{"compound": "MgNaAs", "space_group": "P4/nmm", "system": "uniaxial strain ∥ [100]: -1.5%", "method": "DFT-HSE06", "calculated smallest direct gap [eV]": 1.763}
{"compound": "Pb2ZnSTe2", "space_group": "P3m1", "method": "DFT (LDA)", "hole mass (harmonic mean over directions) [m_e]": 0.465}
{"compound": "HfZrC2", "space_group": "Fd-3m", "method": "DFT-PBEsol", "density of states within about 0.4 eV of the Fermi level [states/eV per atom]": 0.155, "energy relative to the R-3m order [meV/atom]": 0.001}
{"compound": "Nb4Ta2S15", "space_group": "Cm", "method": "DFT-r2SCAN", "volume [Å³ per atom]": 23.2}
{"compound": "NbTaCaO6", "space_group": "F-43m", "method": "MACE-MPA-0+D3(BJ) (machine-learned potential)", "remark": "without LO-TO splitting", "top optical phonon [cm⁻¹]": 963}
{"compound": "TaZr", "space_group": "Cmmm", "method": "r²SCAN+SOC", "calculated band gap [eV]": 0.00}
{"compound": "CaFeSi2O6", "space_group": "C2/c", "method": "DFT-PBEsol", "volume [Å³ per atom]": 11.0, "expt.": "volume = 11.25 Å³/atom (diffraction)"}
{"compound": "MgInAlO4", "space_group": "Imma", "system": "-1% uniaxial strain along [001]", "method": "DFT-PBEsol", "volume [Å³ per atom]": 11.1}
{"compound": "Ge2S3Se", "space_group": "P3m1", "method": "PET-OMAD-S+D3(BJ) (machine-learned potential)", "elastic constant C44 [GPa]": 16.73}
{"compound": "lead(II) chloride", "space_group": "P42/mnm", "method": "DFT-PBE", "volume [Å³ per atom]": 34.7, "expt.": "PbCl2 (Pnma): volume = 25.91 Å³/atom (diffraction)"}
{"compound": "NiAs-type scandium monotelluride", "space_group": "P63/mmc", "system": "(0001) plane strained biaxially by +1%", "method": "DFT (LDA)", "density of states within about 0.2 eV of the Fermi level [states/eV per atom]": 0.775}
{"compound": "AlGa2As3", "space_group": "Imm2", "system": "(001) plane strained biaxially by -1.6%", "method": "DFT-PBEsol", "calculated band gap [eV]": 0.93}
{"compound": "Sn4Fe4Y3", "space_group": "Immm", "method": "DFT-PBE", "energy of formation [eV per atom]": -0.30}
{"compound": "chromium monophosphide", "space_group": "P63/mmc", "system": "in the unit cell of CrAs", "method": "DFT-PBEsol", "calculated band gap [eV]": 0.00}
{"compound": "ordered Cd0.5Zn0.5Te", "space_group": "P3m1", "system": "1.5 GPa", "method": "DFT-PBEsol", "remark": "without LO-TO splitting", "top optical phonon [cm⁻¹]": 184}
{"compound": "antimony(III) telluride", "system": "2D sheet, biaxially strained in plane by -1.5%", "method": "DFT-HSE06", "calculated smallest direct gap [eV]": 1.264}
{"compound": "W2Ta2CN3", "space_group": "Imm2", "system": "uniaxially strained by +2.4% along [100], zero transverse strain", "method": "DFT-r2SCAN", "mean distance to the nearest neighbour [Å]": 2.201, "shortest distance from C to its first shell of neighbours [Å]": 2.187, "longest distance from C to its first shell of neighbours [Å]": 2.242}
{"compound": "Co3NiGe4", "space_group": "R3", "system": "+1.6% biaxial strain in the (0001) plane, other dimensions held", "method": "BLYP", "energy relative to the unstrained cell [meV/atom]": 3.346, "mean in-plane stress, positive in tension [GPa]": 2.372}
{"compound": "Ga4Ni9Y", "space_group": "I4/mcm", "method": "DFT-PBE", "largest spin moment on one atom [μB]": 0.000}
{"compound": "Ag2TaNbO6", "space_group": "C2/c", "method": "DFT-PBE", "energy of formation [eV per atom]": -1.96}
{"compound": "WGeSi", "space_group": "Pm", "method": "PET-OMAD-S (machine-learned potential)", "remark": "without LO-TO splitting", "top optical phonon [cm⁻¹]": 382}
{"compound": "orthorhombic NiLi2O2", "method": "DFT-r2SCAN", "remark": "without LO-TO splitting", "top optical phonon [cm⁻¹]": 635}
{"compound": "AgRb2PO4", "space_group": "P21/m", "system": "6 GPa", "method": "DFT-r2SCAN", "calculated smallest direct gap [eV]": 3.126}
{"compound": "ordered Sc0.25Ga0.75N", "space_group": "P-6m2", "method": "DFT-PBE", "volume [Å³ per atom]": 12.0}